With LAK, we obtain for substitutional Cd on the Sc site (Cd_Sc) (site 1 of 2) in ordered Sc0.5In0.25Al0.25N [#119] (1/8 substitution) a calculated HOMO-LUMO energy gap ΔE_HL of 0.000 eV.
With DFT (r2SCAN), we obtain for Au2Ti(001) surface [#139] (12.7 Å thin film) (remark: doubtful: it includes the strain energy of another functional's geometry) a surface energy σ of 1.75 J m⁻².
With DFT-LDA, we obtain for Ge2SeSnTe2(11-20) surface [#156] (4.2 Å thin film) an ionisation energy of 4.75 eV.
With HSE06@PBE, we obtain for 1T-HfS2 [P-3m1] a calculated largest gap near E_F of 1.751 eV and a calculated HOMO-LUMO energy gap ΔE_HL of 1.751 eV. Experiment gives it a band gap of 1.96 eV (1T octahedral layered).
With DFT (r2SCAN), we obtain for cubic perovskite NaO3Ta a calculated energy gap of 2.84 eV. Measurements on NaO3Ta (perovskite) find a band gap of 4.0 eV (approximate value).
Calculations on a sheet of GeSn2S3Se3 [Cm] (2 layers) with PBE0@PBE (remark: doubtful) yield an EA of 4.79 eV.
With DFT-LDA, we obtain for Sb substituting for W in a sheet of WTe2 (1 in 12) a largest local spin magnetic moment μ_spin of 0.077 μ_B.
With r2SCAN+D3(BJ), we obtain for a free-standing 2D crystal of ordered Sb2Se0.5Te2.5 [#10] (3 monolayers) a mean NN distance of 2.995 Å, a separation of the outermost nuclei along the surface normal of 27.93 Å and an average layer-to-layer distance of 10.29 Å.